Calculated properties

We ran PBEsol on a (100) slab of SrCrMn2F8 (space group Cmmm, no. 65) (7.0 Å slab) (remark: not the ground state) and found that its calculated band gap E_g is 0.43 eV.
When MnPtSeS3 (space group Pm) is calculated with HSE06 (remark: not the ground state), the calculated band gap E_g is 0.00 eV.
We ran HSE06 on the (010) surface of BaPtBi3 (space group Pmn21) (13.1 Å film) and found that its calculated band gap E_g is 0.00 eV.
We ran PBEsol on the (110) surface of Fe6Co (space group I4/mmm) (4.0 Å film) and found that its calculated band gap E_g is 0.00 eV.
We ran HSE06+D3 on As2SeSBr2 (space group Pm) and found that its calculated band gap E_g is 1.70 eV.
When the (11-20) surface of Ni2AuInSb (space group P3m1) (8.5 Å film) is calculated with PBEsol, the calculated band gap E_g is 0.00 eV.
When the (100) surface of ZrTa2WC4 (space group I-4m2) (6.7 Å film) is calculated with HSE06, the calculated band gap E_g is 0.00 eV.
We ran PBEsol on Li2BaCd2Ge2 (space group C2/m) and found that its calculated band gap E_g is 0.00 eV.
We ran HSE06 on BaSb2O6 (space group P-31m) and found that its calculated band gap E_g is 4.83 eV.
When a nanosheet of Hf3PtS8 (space group P2/m, no. 10) (layer count 2) is calculated with r²SCAN+D3(BJ), the calculated band gap E_g is 1.38 eV.
We ran PBEsol+D3(BJ) on the (11-20) surface of Cs3Cl2Br (space group P-3m1) (9.9 Å film) and found that its calculated band gap E_g is 3.92 eV.
When the (10-10) surface of RhNiP (space group P-62m) (15.3 Å film) is calculated with HSE06, the calculated band gap E_g is 0.00 eV.
We ran B3PW91 on WCl3Br (space group Immm, no. 71) and found that its calculated band gap E_g is 1.46 eV.
When InAl4As3Sb2 (space group Cm) is calculated with MS-B86bl, the calculated band gap E_g is 1.39 eV.
We ran r²SCAN+D3(BJ)-ATM on the (100) surface of Ag2InGaTe4 (space group I-42m) (12.5 Å film) and found that its calculated band gap E_g is 0.80 eV. As measured, AgGa0.5In0.5Te2 (alloy, I-42d) has a band gap of 1.12 eV (film, 295 K, optical absorption edge).
When a nanosheet of HfZrS2Te2 (space group P2/m, no. 10) (layer count 1) is calculated with HSEsol, the calculated band gap E_g is 0.00 eV.
When a (11-20) slab of CaLaPTe (space group R3m, no. 160) (15.1 Å slab) is calculated with r²SCAN, the calculated band gap E_g is 1.02 eV.
We ran PBEsol on a (001)-cut slab of TiNiAl2 (thickness ≈ 12 Å, indices referred to the ordered cell, Ag substituted for the outermost Al) and found that its calculated band gap E_g is 0.00 eV.
We ran mBEEF on FeSnPb (space group Ima2, no. 46) and found that its calculated band gap E_g is 0.00 eV.
We ran HSE12s on Mn4PSb2As (space group Pm, no. 6) and found that its calculated band gap E_g is 0.00 eV.
When a (100) slab of Ti2RuB2 (space group P4/mbm, no. 127) (5.8 Å slab) is calculated with HSE06, the calculated band gap E_g is 0.00 eV.
We ran GW (G₀W₀@r²SCAN) on a (100) slab of tetragonal AgTaO3 (8.3 Å slab) and found that its calculated band gap E_g is 3.74 eV.
When layered perovskite Sr2RuO4 (space group I4/mmm) is calculated with rVV10, the calculated band gap E_g is 0.00 eV.
When HfTaS3Se (space group Pm) is calculated with r²SCAN, the calculated band gap E_g is 0.00 eV.